DFT results

Compound	Symmetry	Theory	Atomic volume [A^3/atom]	experiment
KPtSc₂Te₆	R-3m	rev-vdW-DF2	28.8	-
SrRuPdAs₂	I-4m2	DFT (PBEsol)	19.6	-
TcSi₂	I4/mmm	DFT (PBE)	13.2	-
PtGaSi	F-43m	r2SCAN meta-GGA	16.6	-
Au2O3	Fdd2	r2SCAN meta-GGA	13.2	volume 12.95 Å³/atom (diffraction)
TcBe2	P-62m	r2SCAN meta-GGA	10.9	-
famatinite Cu₃SbS₄	-	HSE06 hybrid DFT	19.7	volume 19.55 Å³/atom (diffraction)
Cd₆Ti₆TeO₂₀	P1	r2SCAN meta-GGA	11.5	-
Cs₂InF₅	Cmmm	r2SCAN meta-GGA	21.5	-
LiCaSnN	I4mm	r2SCAN meta-GGA	17.4	-
KSbBr2F2	P2/c	r2SCAN+rVV10	26.2	-
antimony sesquioxide (Sb₂O₃)	R3m	r2SCAN meta-GGA	22.5	Sb2O3 (Fd-3m): volume 17.17 Å³/atom (diffraction)
RbSbClF3	I-42m	r2SCAN meta-GGA	21.8	-
Pd2AuIn	I4/mmm	r2SCAN meta-GGA	16.6	-
LaIr₃Si₂	P6/mmm	r2SCAN meta-GGA	16.8	-
KAlSiS₄	I222	r2SCAN+rVV10	25.1	-
NbVO₅	Pna2₁	r2SCAN meta-GGA	16.4	-
Ca₂VN₃	C2/c	r2SCAN meta-GGA	14.0	volume 14.09 Å³/atom (293 K, diffraction)
SrAg₂Sn₂Te₄	R-3m	r2SCAN meta-GGA	31.1	-
CsTlBi₂S₄	R-3m	r2SCAN+rVV10	28.4	-
TiVSnC	P-3m1	r2SCAN+rVV10	14.0	-
KLaSe3	Pmmn	r2SCAN+rVV10	29.8	-
Al₃BS₆	C2	r2SCAN meta-GGA	19.5	-
rock-salt GaTe	Fm-3m	r2SCAN+rVV10	24.7	GaTe (C2/m): volume 29.94 Å³/atom (diffraction)